Within DFT (r2SCAN), strontium iron gold sulfide (Sr₂FeAuS₄) (space group Cmc2₁) is found to have an average volume per atom of 26.2 Å³ per atom.

Within r²SCAN+rVV10, AgInSn₂SiN₄ (space group P2₁/c) is found to have an average volume per atom of 16.0 Å³ per atom.

thulium iron oxide (TmFeO₃) (space group Pnma) was studied in r²SCAN+U, where its average volume per atom equals 11.0 Å³ per atom. In the lab, TmFeO3 (Pnma) shows a volume of 11.10 Å³/atom (diffraction).

NaZnBi intermetallic (space group P6₃mc) was studied in r²SCAN+rVV10, where its average volume per atom equals 24.0 Å³ per atom.

strontium chromium tin arsenide (SrCrSnAs₂) (space group R-3m) was studied in DFT (r2SCAN), where its average volume per atom equals 25.6 Å³ per atom.

lead vanadium oxide (PbV₄O₉) (space group P4/n) was studied in r²SCAN+U, where its average volume per atom equals 13.2 Å³ per atom.

Within DFT (r2SCAN), Ba₃Rh₂Bi₄ intermetallic (space group I2₁2₁2₁) (no spin) is found to have an average volume per atom of 33.0 Å³ per atom.

Within DFT (r2SCAN), ScTi₃Co₃Pd₉ intermetallic (space group R-3m) is found to have an average volume per atom of 14.3 Å³ per atom.

Within DFT (r2SCAN), zinc-blende ZnS (space group F-43m) is found to have an average volume per atom of 19.6 Å³ per atom. As measured, it has a volume of 19.78 Å³/atom (diffraction).

ruthenium boride (Ru₂B₃) (space group P6₃/mmc) was studied in DFT (r2SCAN), where its average volume per atom equals 9.3 Å³ per atom. Measurements on it find a volume of 9.36 Å³/atom (diffraction).

Within r²SCAN+rVV10, Ag₂CuPO₄ (space group C2/c) is found to have an average volume per atom of 12.9 Å³ per atom.

Within DFT (r2SCAN), titanium molybdenum nitride (TiMo₃N₄) (space group P-3m1) is found to have an average volume per atom of 9.9 Å³ per atom.